Calculated properties

HISS predicts that double perovskite Sc2MnNiO6 (remark: not the ground state) has a maximum site-projected spin moment of 2.797 Bohr magnetons. DFT (LDA) predicts that a (110)-oriented Ag2Cu7 surface (space group #71) (8.4 Å slab) has a work function Φ of 5.0 eV. DFT-PBEsol gives a (001)-oriented MgHf2O5 surface (space group #63) (10.4 Å slab) an electron affinity of 1.8 eV. DFT-PBEsol gives a neutral Sc vacancy in YSc2N (space group R-3m) (36-atom cell) a mean outward relaxation of the nearest neighbours around the defect of 0.174 Å and a largest displacement magnitude among host-lattice atoms of 0.186 Å. DFT (r2SCAN) gives the (10-11) surface of HfZr2 (space group P6/mmm) (10.0 Å film) a surface energy γ of 1.9 J m-2. DFT (r2SCAN) predicts that the (001) surface of EuIrSn2 (space group Cmcm) (15.0 Å film) has a density of states within about 0.2 eV of the Fermi energy of 0.898 states/eV per atom, an electron spin polarization in an energy window around EF of 51.37 % and a maximum site-projected spin moment of 6.853 Bohr magnetons. DFT-PBEsol predicts that a (010)-oriented La3Pd3Ge surface (space group #44) (10.8 Å slab) has a work function Φ of 3.3 eV. PET-OMAD-S (machine-learned potential) predicts that Mg at the In position (Mg_{In}) (site 1 of 2) in Sc12TiIn3 (space group #123) (1 in every 6 substituted) has an energy of substitution of 1.5 eV. DFT-PBEsol predicts that the (110) surface of Nb5Mo4Al (space group P4/mmm) (4.6 Å film) has a density of states within about 0.2 eV of the Fermi energy of 1.127 states/eV per atom. DFT (r2SCAN) gives a neutral Ti antisite on the Hf site (Ti_{Hf}) (site 2 of 2) in Hf3TiC4 (space group #47) (32-atom supercell) a density of states within about 0.4 eV of the Fermi energy of 0.130 states/eV per atom. PBEsol+DMFT predicts that Y6Ru8BiSb (space group #10) has a maximum PM-phase persistent d-shell moment of 0.082 Bohr magnetons, a maximum short-time (τ = 0) d-shell moment of 1.445 Bohr magnetons and a quasi-particle mass in units of the bare band mass of 1.124. DFT (LDA) predicts that a slab cut parallel to the (0001) plane of Ti6Bi2N (with a thickness of about 14 Å, orientation given in the ordered crystal's own axes) has a density of states within about 0.2 eV of the Fermi energy of 1.249 states/eV per atom. DFT (r2SCAN) predicts that RuIrCu2Al8 (space group #21) has a density of states within about 0.4 eV of the Fermi energy of 0.356 states/eV per atom. hybrid DFT (HSE06) gives neutral H at an interstitial site (H_{i}) in CsLiCdO2 (space group #12) (30-atom supercell) a calculated largest energy gap near the Fermi level of 2.569 eV and a calculated ε(lowest unoccupied) − ε(highest occupied) of 0.000 eV. DFT (r2SCAN) predicts that the (11-20) surface of LaRuCo2 (space group R3m) (8.3 Å film) has an average nearest-neighbor distance of 2.462 Å, a z_max − z_min of the slab's atomic positions of 6.605 Å and a separation of the closest pair of atoms of 2.364 Å. DFT-PBEsol predicts that a neutral missing Nb atom (V_{Nb}) (site 5 of 7) in TaNb15 (space group #65) (32-atom supercell) has a density of states within about 0.4 eV of the Fermi energy of 1.363 states/eV per atom. DFT-PBEsol gives Sc4Zn3Al (space group #166) a ΔHf of -0.4 eV per atom. hybrid DFT (HSE06) predicts that Te at the Bi position (Te_{Bi}) (site 1 of 2) in LiIrBi2O6 (space group #146) (1 in every 8 substituted) (remark: doubtful: it relaxed to a cell whose proportions differ from the given one's by over 8%) has a density of states within about 0.4 eV of the Fermi energy of 0.079 states/eV per atom. DFT (r2SCAN) predicts that the (100) surface of La5GaSe4 (space group I4/m) (4.8 Å film) has a surface energy γ of 0.9 J m-2. r2SCAN+D4 predicts that CdHg2Te3 (space group #6) has a calculated ε(lowest unoccupied) − ε(highest occupied) of 0.000 eV. hybrid DFT (HSE06) predicts that a (010)-oriented HgZn2Se3 surface (space group #9) (12.3 Å slab) has a surface energy γ of 0.3 J m-2. HISS predicts that the (101) surface of YCu4Zn2 (space group I4/mmm) (3.9 Å film) (remark: doubtful: it includes the strain energy of another functional's geometry) has a surface energy γ of 1.5 J m-2. DFT (r2SCAN) gives a neutral missing Zr atom (V_{Zr}) in ZrNiGe2 (space group #129) (32-atom supercell) a density of states within about 0.4 eV of the Fermi energy of 0.593 states/eV per atom. r2SCAN+rVV10 gives SrCa2Al (space group #99) a volume of 36 Å^3/atom. DFT-PBEsol gives Ca at the Y position (Ca_{Y}) (18-fold site) in YPd3AuB (space group #191) (1 in every 6 substituted) an energy of substitution of 0.4 eV. DFT (r2SCAN) predicts that PbSe2 (lead diselenide) (space group #140) has an a-axis lattice constant of 6.477 Å, a c of 7.804 Å, a D_calc of 7.408 g/cm³, an average nearest-neighbor distance of 2.653 Å and a separation of the closest pair of atoms of 2.377 Å. Measurements on it find a = 6.427, c = 7.703 Å (powder X-ray diffraction). r2SCAN+D3(BJ) predicts that WSSe (space group #6) has an a-axis lattice constant of 5.594 Å, a unit cell dimension b of 3.234 Å, a c of 6.682 Å, a D_calc of 8.468 g/cm³, an average nearest-neighbor distance of 2.443 Å and a conventional-cell β of 107.0 deg. DFT-PBEsol gives a (10-10)-oriented ZrNi3Zn2 surface (space group #164) (3.6 Å slab) a density of states within about 0.2 eV of the Fermi energy of 0.455 states/eV per atom. DFT-PBEsol gives Al at the Zn position (Al_{Zn}) in MgAuZn2 (space group #139) (1 in every 16 substituted) a density of states within about 0.4 eV of the Fermi energy of 0.255 states/eV per atom. PET-OMAD-S (machine-learned potential) predicts that a neutral missing Al atom (V_{Al}) in YCuAl (space group #189) (vs. pure elements, 27 atoms/cell) has a formation energy E_f of 1.9 eV. DFT (LDA) gives the (11-20) surface of La2NiZnO6 (space group R-3) (11.0 Å film) a calculated lowest direct bandgap of 0.491 eV. DFT-PBEsol predicts that a (101)-oriented LaTi2Ga4 surface (space group #139) (12.7 Å slab) has a density of states within about 0.2 eV of the Fermi energy of 0.963 states/eV per atom.